Calculated properties

HSE06+D3(BJ) gives C24H16F4I2N2 (P-1) (-1.2% uniaxial strain along [010]) (remark: doubtful: the cells may differ in a second way, such as a distortion that only some of them made, so their differences needn't come from the stated change) a calculated smallest direct gap of 4.393 eV and a hole mass (harmonic mean over directions) of 4.985 m_e.
BEEF-vdW gives tetragonal Ag1 B2 Cu1 Se4 (I4̄) ((001) biaxial strain, ε = +1.5%) a calculated smallest direct gap of 1.415 eV.
DFT-PBEsol gives Ti3Ag3Ni2 (R-3m) a density of states within about 0.2 eV of the Fermi level of 1.148 states/eV per atom.
PET-OMat-S (machine-learned potential) predicts that monoclinic Fe1 Se1 Te1 (P2/m) has a bulk modulus of 107 GPa.
r2SCAN+D3(BJ) predicts that montroydite (HgO) (Pnma) (+1.5% axial strain in the [100] direction) has a hole mass (harmonic mean over directions) of 1.239 m_e, an energy relative to the unstrained cell of 0.978 meV/atom and a uniaxial stress, positive in tension of 1.369 GPa.
DFT-PBEsol gives rhombohedral F6 In1 Ta1 (R3̄) a mean distance to the nearest neighbour of 2.017 Å and a mean distance from the In site to its 6 nearest neighbours of 2.730 Å.
DFT (LDA) gives triclinic B2 Cr1 V1 (P1̄) a density of states within about 0.4 eV of the Fermi level of 0.531 states/eV per atom.
r2SCAN-L gives orthorhombic Ga2 Se1 Si1 (Pmm2) a calculated band gap of 0.53 eV.
r2SCAN-L predicts that Mg3Al3Si2TaO14 (P321) has an energy of formation of -2.96 eV per atom.
MEAM (force field) gives B2 TiNi (Pm3̄m) a volume of 13.5 Å³ per atom. Experimentally, TiNi (P21/m) has a volume of 13.69 Å³/atom (diffraction).
DFT (r2SCAN) predicts that CsCl-type CoSi has a net moment of 0.46 μB per atom.
vdW-DF2 gives trigonal Al1 I1 Y1 (P3̄m1) an energy of formation of -1.11 eV per atom.
SCAN+rVV10 predicts that trigonal H1 Mg1 Ra1 Sb1 (P3m1) has a volume of 26.9 Å³ per atom.
OFR2 gives YPdMn (Pmma) (remark: not the ground state; doubtful: it includes the strain energy of another functional's geometry) an energy of formation of -0.20 eV per atom.
BLYP gives rhombohedral O1 Sc2 Zn1 (R3̄m) a density of states within about 0.2 eV of the Fermi level of 0.658 states/eV per atom and a mean Fermi velocity of 3.156 10⁵ m/s.
DFT (r2SCAN) predicts that BaCuZn2 (Cmcm) (+2% biaxial strain in the (100) plane) has a longest distance from Ba to its first shell of neighbours of 3.232 Å and a strain normal to the (100) plane of -1.373 %.